Calculated properties

At the PBEsol level, ordered GaAs0.25Sb0.75 (Cmmm) (in the unit cell of In4AsSb3) shows a DOS within ~0.2 eV of E_F of 0.523 states/eV per atom.
At the LDA level, GeSiS2Se2 (C2) (uniaxial [001] strain of -0.5%) shows a lowest optical phonon frequency at Γ (imaginary shown as negative) of 57.15 1/cm, an ε_∞ (isotropic average) of 7.236 and an orientationally averaged refractive index in the long-wavelength limit of 2.690.
According to PBE, NaLaTi2O6 (sodium lanthanum titanate) (P4/mmm) (biaxial ε_∥ = +1%, (110) plane) has an energy relative to the unstrained structure of 2.264 meV/atom and a mean in-plane stress σ_∥ (positive = tensile) of 3.287 GPa.
Measurements on Y2O3 (cubic, Ia-3) find a band gap of 5.6 eV. According to GW (G₀W₀@PBE), A-type Y2O3 (P-3m1) has a calculated direct gap E_g,dir of 6.028 eV.
At the PBE+D3(BJ) level, ordered W0.25Mo0.75S2 (P-6m2) (remark: without LO-TO splitting) shows a highest-frequency Γ mode without LO–TO splitting of 469 1/cm.
At the r2SCAN level, BiNbO4 (bismuth niobate) (Cmmm) shows a hole effective mass m_h* harmonically averaged over directions of 0.376 m_0.
According to PBEsol, Nb2ZnSe6 (P42/mnm) (pressurized to 8 GPa) has a volume per atom of 21.4 Å3/atom.
Measurements on HgCr2S4 (Fd-3m) find an ordered moment of 2.71 μB (for Cr, 4.2 K). According to PBEsol, spinel mercury chromium sulfide has a DOS within ~0.4 eV of E_F of 0.250 states/eV per atom, a spin polarisation of the electronic states near the Fermi level of 87.16 % and a highest spin moment of any atom of 2.861 μB.
At the PBE level, ordered Nb0.5Ta0.5O2 (I-4m2) shows a volume per atom of 12.0 Å3/atom.
When MnPt (P4/mmm) is measured, the band gap is 0 eV (metallic, no gap). At the LDA level, L10 MnPt shows a calculated bandgap of 0.00 eV.
At the r2SCAN+rVV10 level, GaBNP (P3m1) (pressurized to 2 GPa) shows a DOS within ~0.2 eV of E_F of 0.136 states/eV per atom.
At the PBE+U level, V2Rb2O5F2 (C2/c) shows a formation energy of -2.60 eV atom⁻¹.
According to PW91, Au2Na4CTe (Amm2) has a volume per atom of 24.6 Å3/atom.
At the r2SCAN level, ordered Hg0.5Zn0.5Se (P3m1) (biaxial ε_∥ = -0.8%, (10-10) plane) shows a calculated bandgap of 0.25 eV.
Experiment gives NaF (Fm-3m) a volume of 12.49 Å³/atom (341 K, diffraction). At the PBE level, villiaumite (sodium fluoride) shows a volume per atom of 12.9 Å3/atom.
According to PBEsol, Mg2CaSb2 (P-3m1) has a compression modulus of 43 GPa.
At the PBEsol level, TiSiO4 (titanium orthosilicate) (Cmmm) shows a volume per atom of 9.1 Å3/atom.
At the PBE+D3(BJ) level, SbTaCl8 (P2/m) (remark: doubtful) shows an effective mass of electrons of 0.65 m_0.
According to r2SCAN, Ti4AlC2Bi (P-6m2) (remark: doubtful: it includes the strain energy of another functional's geometry) has a formation energy of -0.68 eV atom⁻¹.
According to PBEsol, NiPtCo (Imm2) (biaxial ε_∥ = -2%, (001) plane) has a net magnetic moment μ of 0.94 μB/atom.
At the PBEsol level, ordered Cd0.5Hg0.5Se (P3m1) shows a volume per atom of 28.5 Å3/atom.
According to SevenNet-l3i5 (machine-learned potential), PdTiSi (F222) has a volume per atom of 15.4 Å3/atom.
According to PET-OMat-S (machine-learned potential), OsCrO6 (P4/mbm) (+1% biaxial strain parallel to (001), zero out-of-plane strain) has an energy relative to the unstrained structure of 1.634 meV/atom and a mean in-plane stress σ_∥ (positive = tensile) of 2.380 GPa.
According to PET-MAD-S 1.6 (machine-learned potential), In6N5P (Cm) has a formation energy of -0.08 eV atom⁻¹.